{"formula": "amorphous indium-gallium oxide (2:1 In:Ga)", "case": "metal with a share of the trapped electrons at interstitial H (charge -1; with two electrons trapped on metals)", "xc": "LAK ΔSCF on r2SCAN geometries", "remark": "not checked against measurements; a learned potential made the glass; without the cell's charged background, about 0.2 eV higher per unit of positive charge; some sites may ionize in a larger cell; some sites aren't minima in HSE06; some sites include a lasting rearrangement of the glass; most sites are probably less stable than at charge +1", "average In 3d chemical shift at 11 indium sites from the mean indium binding energy in the defect-free film [eV]": -0.46, "In 3d CLS (min. of 11 In sites, site BE minus average In BE in the defect-free film) [eV]": -1.04, "maximum ΔEB(In 3d) over 11 In-occupied sites, referenced to the mean for In in the defect-free film [eV]": -0.15}
{"formula": "an extra Ge atom in organosilicate glass (SiCOH) with two methyl groups to three Si", "case": "Fermi level at mid-gap", "xc": "r2SCAN+rVV10 on r2SCAN geometries", "remark": "not checked against measurements; the glass is a bond-switching model; no lower charge was tried", "most stable charge state [e]": 0.00}
{"formula": "ionizing collision of an electron with a free SiFI2 molecule producing SiI2 + F⁺ + 2e", "xc": "B2GP-PLYP-D3(BJ)//ωB97X-D3(BJ)", "remark": "not checked against measurements", "0 K thermochemical limit for the reaction [eV]": 22.07}
{"formula": "amorphous HfO2 with 6.7 OH per nm²", "case": "reaction [C4H10O3P]H* + Hf(NMe2)4 → [C4H10O3P]Hf(NMe2)3* + HNMe2 (Hf(NMe2)4 = tetrakis(dimethylamido)hafnium) at a full inhibitor layer of butylphosphonic acid (bound by BuPO3H2 + OH* → PC4H10O3* + H2O; 3.3 per nm²), 1.19 nm² cell", "xc": "rev-vdW-DF2//r2SCAN+rVV10", "remark": "not checked against measurements; one patch of a glass that a learned potential made", "reaction energy to the adsorbed products, relative to the separated reactants [eV]": -0.96}
{"formula": "aqueous cleavage of the Si-N bond of Si(NH2)3-NH2 (a cluster model of silicon nitride) by H2O2 (keeping its O-O bond)", "case": "3 additional explicit water molecules, 1 M etchant, associative mechanism", "xc": "ωB97M-V/SMD//B3LYP-D4", "remark": "this method missed its lab check; the change with temperature is unreliable; ωB97M-V's Si-N barriers are far below those from measured etch rates", "activation free energy at 80 °C (largest rise from the reactants or any earlier minimum) [kJ/mol]": 60.9, "log10 of the Eyring rate constant per bond (s⁻¹) at 80 °C and 1 M etchant": 3.9}
{"formula": "free pair of neutral arsenic and bismuth atoms", "case": "lowest-energy electronic state found", "xc": "scalar-relativistic r2SCAN", "relative energy E_rel of the second-lowest vs. the lowest electronic configuration found at 0.35 Å [eV]": 0.67, "relative energy E_rel of the second-lowest vs. the lowest electronic configuration found at 0.45 Å [eV]": 0.14, "relative energy E_rel of the second-lowest vs. the lowest electronic configuration found at 0.5 Å [eV]": 0.03, "relative energy E_rel of the second-lowest vs. the lowest electronic configuration found at 0.6 Å [eV]": 0.02, "relative energy E_rel of the second-lowest vs. the lowest electronic configuration found at 0.7 Å [eV]": 0.08, "relative energy E_rel of the second-lowest vs. the lowest electronic configuration found at 0.8 Å [eV]": 0.44}
{"formula": "gas-phase dissociation ZnCl(OEt) → Zn(OEt) + Cl", "xc": "PBE0-D3(BJ)//ωB97X-D3(BJ)", "remark": "not checked against measurements", "bond dissociation energy D_0 [eV]": 4.42}
{"formula": "a Si dangling bond (backed by two O and one Si) near the interface of SiO2 on Si0.75Ge0.25(110) strained to Si", "case": "1.4 Å into the amorphous SiO2 from interface 1, total charge 0, reaction: Si-H + HF → Si-F + H2", "xc": "HSE06 + transition-state theory with a kT/h prefactor", "remark": "one path at one site in one model; the products have a lower arrangement; not checked against measurements", "log10(k_rev/s⁻¹) with zero-point energy correction at 125 °C": -12.8, "log10(k_rev/s⁻¹) with zero-point energy correction at 400 °C": -2.1}
{"formula": "bare Ru(0001)", "case": "reaction CoCp(CO)2 → Co(C5H5)(CO)* + CO* (CoCp(CO)2 = dicarbonyl(cyclopentadienyl)cobalt), 1.01 nm² cell, gas at 10 Pa", "xc": "transition-state theory on optB88-vdW//r2SCAN+rVV10", "remark": "r2SCAN+rVV10 missed its lab check on sticking probabilities; an upper limit; no saddle was found", "lg of the reactive collision probability at the surface at 250 °C": 0.0}
{"formula": "gaseous IrH3", "case": "name: iridium trihydride", "xc": "ωB97M-V//ωB97X-D3(BJ)", "energy of the optimised cation relative to the vertically ionised molecule [eV]": -0.34, "anion relaxation energy (E_relaxed − E_neutral geometry) [eV]": -0.46}
{"formula": "hydroxylated (111) surface of bixbyite In2O3 with a bridging OH density of 3.4 nm⁻²", "case": "band of the skeletal bend at Si bonded to three C and O (mixed with the skeletal bend at In bonded to six O; antisymmetric In-O stretch of O bonded to two In and Si; the higher in wavenumber of 2 such; one mode per cell) at the reacting site after the step O-H* + SiMe3(NMe2) → O-SiMe3* + HNMe2, in-plane cell area of 1.8 nm²", "xc": "GGA-PBEsol", "remark": "not checked against measurements; the product may have lower forms; less sure, as it couples to atoms that were held; rough, from few k-points", "in-plane IR intensity per cell (x + y) [km/mol]": 150}
{"formula": "amorphous InGaZnO4", "case": "O atom (bonded to 3 In and 1 Zn; 2.46 Å from the defect) at an O vacancy (charge +2; the missing O was bonded to 3 In and 1 Ga; nearest metals In at 2.2 Å, Ga at 2.4 Å, In at 2.4 Å, In at 2.6 Å and Ga at 3.4 Å)", "xc": "r²SCAN", "remark": "such values missed their lab check; a learned potential made the glass", "C_Q (e²qQ/h) of ¹⁷O [MHz]": 2.55, "η (EFG)": 0.67}
{"formula": "In-Ga-Zn oxide (amorphous, 2:1:1 metal atomic ratio)", "case": "Zn atom (bonded to 4 O; 3.05 Å from the defect) at interstitial H (charge -1; as H on metal; nearest metals In at 1.8 Å, In at 2.3 Å, Zn at 2.4 Å, Zn at 3.0 Å and Zn at 3.1 Å)", "xc": "LAK on r2SCAN geometries", "remark": "such values missed their lab check; a learned potential made the glass; usually not the lowest form at this charge", "⁶⁷Zn C_Q [MHz]": -19.7}
{"formula": "CoCp(CO)2 adsorbed on amorphous SiO2 with 4.1 OH per nm²", "case": "adsorbed as the whole molecule, 0.69 per square nanometre", "xc": "rev-vdW-DF2//r2SCAN+rVV10", "remark": "the same calculation in r2SCAN+rVV10 missed its lab check; one small patch, and a learned potential made the glass; the surface is metastable, as it has a lower form", "adsorption energy, negative when adsorption is favourable [eV]": -0.82}
{"formula": "C", "sg": "Fd-3m", "case": "Sb on C's site, in its lowest form at each charge", "xc": "HSE", "(0/+1) CTL above the VBM [eV]": 5.18, "pressure coefficient of ε(+1/0) − EV [meV/GPa]": 5, "pressure dependence of the (+1/0) level depth below EC, d(EC − ET)/dP [meV/GPa]": 1}
{"formula": "an isolated pair of neutral Al and Os atoms", "case": "lowest electronic state found, head-on collision, by centre-of-mass energy", "xc": "scalar-relativistic Hartree-Fock", "remark": "not checked against measurements; lacks spin-orbit coupling, which matters here", "r_min(E = 1 eV) [Å]": 1.968, "r_min(E = 3 eV) [Å]": 1.802, "r_min(E = 10 eV) [Å]": 1.572, "r_min(E = 30 eV) [Å]": 1.315, "r_min(E = 100 eV) [Å]": 1.033}
{"formula": "Li2RhAl", "sg": "F-43m", "xc": "RPBE", "a-axis length [Å]": 6.0567, "expt.": "a = 6.011 Å (diffraction)"}
{"formula": "CaF2", "sg": "Fm-3m", "case": "Sn-for-Ca substitution (Sn_{Ca})", "xc": "DD-RSH-CAM", "remark": "the host's gap may be too wide", "(−4/−3) CTL above the VBM [eV]": 11.86, "(−4/−3) CTL below the CBM [eV]": 1.48}
{"formula": "O2 dissociation (O2* → 2 O*) on Rh(111) with 6.0 preadsorbed CO per nm²", "case": "in-plane cell area 1.01 nm²", "xc": "r2SCAN+rVV10//rev-vdW-DF2", "remark": "not checked against measurements; the slab's lower magnetic state isn't used", "reaction energy for separately adsorbed reactants and products [eV]": -2.43}
{"formula": "β-Si3N4(0001) with 6.0 NH2 and 6.0 NH per nm²", "case": "etch step (*N)2SnF2 + H2O(g) → (*N)SnF2(OH) + *NH (H2O breaking the Sn-N back bond; once the site has reacted with 1 HF; Sn in place of the reacting Si atom; the site also has a dative bond to *NH2), 1.50 nm² cell", "xc": "rev-vdW-DF2//r2SCAN+rVV10", "remark": "not checked against measurements", "initial-state adsorption energy Ead (negative for binding) [eV]": -0.58, "ΔE (separated reactants → product) [eV]": -0.36}
{"formula": "regular O site near the interface between amorphous InGaZnO4 and amorphous SiO2 on top of it, model 2", "case": "0.5 Å into the amorphous InGaZnO4 from interface 2, total charge +1, reaction: O-H → H on another O, sought towards the channel's middle", "xc": "HISS", "remark": "one path at one site in one model; not checked against measurements", "forward reaction barrier [eV]": 0.00, "Ea,rev [eV]": 0.20, "energy of reaction (final minus initial state) [eV]": -0.20}
{"formula": "Ru-for-Ti substitution at the (011) twin boundary of C54-TiSi2", "case": "3.53 solute atoms per nm², with a the shortest axis and c the longest", "xc": "r²SCAN", "remark": "the solute's site lies off the boundary plane", "minimum Ru-Si distance [Å]": 2.47, "Bader charge on the ruthenium solute [e]": -0.71, "Δδn (normal expansion, relative to clean GB) [Å]": -0.05}
{"formula": "monoclinic ZrO2", "sg": "P21/c", "case": "C–Si defect pair (C_{O}–Si_{Zr}), charge +4, at a 3-fold site of O, C1 symmetry, atom: the defect's C, with 2 O and 1 Si as neighbours", "xc": "r²SCAN", "Einstein frequency along the stiffest axis (all other atoms fixed) [cm⁻¹]": 1255, "middle principal Einstein frequency of the atom with the rest of the lattice held fixed [cm⁻¹]": 1149, "ν̃_E (softest axis, all other atoms fixed) [cm⁻¹]": 609}
{"formula": "TiN(001)/a-Al2O3/TiN(001) (+5.2 O/nm²)", "case": "O atom (bonded to 3 Al at 1.78 to 1.82 Å; 2.7 Å from the defect's centre; 3.8 Å into the amorphous Al2O3 from the electrode's outer plane) at an O vacancy (3.9 Å into the amorphous Al2O3 from the electrode's outer plane) in a stack", "xc": "LAK ΔSCF on r2SCAN geometries", "remark": "atoms' shifts narrowly missed their lab check; one small model of the interface; the stack has a lower, rebuilt form; the oxide's binding energies are probably too high", "binding energy of the oxygen 1s core level from the Fermi energy, calibrated using one experimental line [eV]": 531.83}
{"formula": "polar orthorhombic (Pca21) ZrO2 with Al on 12.5% of the cation sites and compensating vacancies on 3.12% of the O sites", "case": "no applied stress, one quasirandom Zr28Al4O62 supercell, single-domain homogeneous reversal, Pbcm-mediated, O crossing from one side of the cation planes to the other", "xc": "HSE06 on r2SCAN+rVV10 geometries", "remark": "the polar phase is strongly distorted", "computed band gap (at the transition state) [eV]": 5.04}
{"formula": "AlCl3* + ScBr3* -> AlBrCl3* + ScBr2* on Al/Sc-terminated Al3Sc (111)", "xc": "r2SCAN+rVV10//rev-vdW-DF2", "remark": "this method puts whole depositions too far uphill", "reaction energy for separately adsorbed reactants and products [eV]": 1.39}
{"formula": "reaction CHF2CF2CH2F(g) → CHF2CF2CHF(g) + H(g)", "case": "parent molecule: 1,1,2,2,3-pentafluoropropane", "xc": "ωB97M-V//ωB97X-D3(BJ)", "remark": "not checked against measurements", "bond dissociation energy D_0 [eV]": 4.27}
{"formula": "gaseous ReS", "case": "name: rhenium monosulfide", "xc": "PBE0-D3(BJ)//ωB97X-D3(BJ)", "remark": "not checked against measurements; a ground state's spin is unsure", "VIE [eV]": 8.07, "adiabatic ionization energy [eV]": 8.02}
{"formula": "gaseous FeCl", "case": "name: iron monochloride", "xc": "binary-encounter-Bethe (BEB) theory on Hartree-Fock orbitals with an ωB97M-V threshold", "remark": "not checked against measurements; Hartree-Fock's electronic state may differ from DFT's; a ground state's spin is unsure", "electron-impact ionisation rate coefficient for Maxwellian electrons at kT = 2 eV [m³/s]": 4.5e-16, "electron-impact ionisation rate coefficient for Maxwellian electrons at kT = 3 eV [m³/s]": 2.7e-15, "electron-impact ionisation rate coefficient for Maxwellian electrons at kT = 5 eV [m³/s]": 1.4e-14, "electron-impact ionisation rate coefficient for Maxwellian electrons at kT = 10 eV [m³/s]": 5.9e-14}
{"formula": "H in place of one Al atom 4.4 Å below the Al/Ir-terminated IrAl(110) surface", "case": "H sits at the side of the vacancy, whose formation is included", "xc": "r2SCAN+rVV10 on rescaled rev-vdW-DF2 geometries", "remark": "the same calculation in rev-vdW-DF2 missed its lab check on pure metals", "substitution energy (H taken from gaseous ½ H2, Al returned to solid Al) [eV]": 2.93}
{"formula": "the gas-phase silylation Ir(EtCp)(cod) + SiH4 → Ir(SiH3)(cod) + EtCpH", "case": "EtCpH: 1-ethylcyclopentadiene, cod: 1,5-cyclooctadiene", "xc": "ωB97M-V//ωB97X-D3(BJ)", "remark": "not checked against measurements", "298 K enthalpy of the transition structure for elementary step 2 of 2 on the singlet PES relative to infinitely separated reactants [kJ/mol]": 121.1}
{"formula": "wurtzite-structure AlN with 8.33% of its cation sites occupied by B", "case": "(0001) film, equibiaxial strain +1%, one SQS realization (Al44B4N48), lowest unconstrained path found for polarization switching in 48 f.u.", "xc": "DFT-LDA", "remark": "not checked against measurements", "polarisation switching barrier [meV per formula unit]": 83.6}